r2SCAN run on In2GaTe3 in I4/mmm, (110) surface, 6.1 Å film finished: mean nearest-neighbour (NN) spacing = 2.938 Å, film thickness measured between the outermost atomic centers = 3.438 Å, shortest interatomic distance = 2.830 Å
HSE12s run on Ra2TeH2, (101) film, about 8 Å thick (on the ordered crystal's own axes), with I for the outermost H finished: IP = 4.6 eV
HSE06 run on Ta3Ag in Pm-3n finished: computed energy gap = 0.0 eV
r2SCAN run on TiB in Pnma, Se substituting for B, 1 in 16 finished: ΔE_sub = 1.4 eV
HISS run on MgCdZnTe3 in Imm2, (010) surface, 8.9 Å film (remark: doubtful: it includes the strain energy of another functional's geometry) finished: specific surface energy = 0.3 J m⁻²
r2SCAN run on HgMoNi2 in P4/mmm, tetragonal finished: B0 = 178 GPa
HSE06 run on Sc5SbSe5(1 0 0) surface in C2/m, monoclinic, 11.5 Å film (remark: doubtful: it includes the strain energy of another functional's geometry) finished: specific surface energy = 1.3 J m⁻²
r2SCAN run on ceria (CeO2), (1 1 1)-oriented surface, 9.3 Å film finished: IP = 6.5 eV; vs experiment: CeO2 (Fm-3m): ionisation energy 7.7 eV (film, (111) face, photoelectron spectroscopy)
r2SCAN run on ScAuGa(11-20) surface in P6_3/mmc, hexagonal, 6.6 Å film finished: mean nearest-neighbour (NN) spacing = 2.678 Å, film thickness measured between the outermost atomic centers = 4.896 Å, shortest interatomic distance = 2.551 Å
PBEsol run on BiSO3F(0 1 0) surface in P2_1/m, monoclinic, 3.5 Å film finished: IP = 6.2 eV
BEEF-vdW run on paramelaconite (Cu4O3), substitutional P on the Cu site (PCu) (4-fold site), 1 in 16 (remark: doubtful: it includes the strain energy of another functional's geometry) finished: ΔE_sub = -1.3 eV
HSE06 run on Ag2Al(1 0 0) surface in C2/c, monoclinic, 3.5 Å film finished: D(E) averaged from about 0.2 eV below to about 0.2 eV above EF = 0.453 states/eV per atom
r2SCAN run on AgBiTe2 in R-3m, neutral Te vacancy, 28-atom cell finished: avg. 1NN radial relaxation around the defect (+ outward, − inward) = -0.128 Å, largest atomic shift in the host crystal = 0.350 Å
PBEsol run on Ga4Ta3NbO16 in C2 (remark: doubtful) finished: CBM effective mass = 1.05 m_0
r2SCAN run on YScCuS2Te2O14 in P1 finished: formation enthalpy = -2.0 eV per atom
r²SCAN+SOC run on Ca2Zn3Al in P6_3/mmc, hexagonal finished: D(E) averaged from about 0.4 eV below to about 0.4 eV above EF = 0.371 states/eV per atom